Calculated properties

## LiAgMnF4 (lithium silver manganese fluoride) (P4122)
PBE+U results
maximum site-projected spin moment: 4.670 μB

## V9Ag3O16 (vanadium silver oxide) (P-4m2)
PBE+U results
maximum site-projected spin moment: 1.960 μB

## PbFCl-type PrOCl (P4/nmm)
PBE results
maximum site-projected spin moment: 1.909 μB

## Mg3CuO4 (magnesium copper oxide) (Pm-3m), in the unit cell of Mg3CdO4
PBEsol results
maximum site-projected spin moment: 0.001 μB
isotropic Poisson ratio (VRH): 0.220
vL (polycrystal): 6.648 km s⁻¹
transverse wave speed cT in a polycrystalline solid: 3.981 km s⁻¹
θD from elastic constants: 596.4 K

## NaCl-type GdBi, biaxial ε∥ = +0.8%, (111) plane
r²SCAN+D4 results
maximum site-projected spin moment: 6.795 μB
strain-induced change in total energy: 0.974 meV/atom
average in-plane normal stress (+ tensile, − compressive): 0.698 GPa

## Cs2KCo3F9 (cesium potassium cobalt fluoride) (P63/mmc)
PBE+U results
maximum site-projected spin moment: 2.820 μB

## Cs2NiAs2 (Cmcm)
PBE results
maximum site-projected spin moment: 0.000 μB

## CuCrSnS4 (copper chromium tin sulfide) (Imma), sheared by +3% between the [100] and [001] axes
PBEsol+U results
maximum site-projected spin moment: 3.124 μB

## FeSe (iron selenide) (Fm-3m)
HSEsol results
remark: not the ground state
maximum site-projected spin moment: 3.648 μB

## BiMn2SbO6 (R3)
PBE+U results
maximum site-projected spin moment: 4.000 μB

## Cs3CoBr5 (I4/mcm), -2% biaxial strain in the (001) plane
PBE results
maximum site-projected spin moment: 2.373 μB
strain-induced change in total energy: 1.220 meV/atom
average in-plane normal stress (+ tensile, − compressive): -0.268 GPa

## NiTa2O6 (nickel tantalum oxide) (P-1)
r2SCAN results
maximum site-projected spin moment: 1.629 μB
measured: NiTa2O6 (P42/mnm): ordered moment = 1.6 μB (for Ni, 1.5 K, neutron powder diffraction)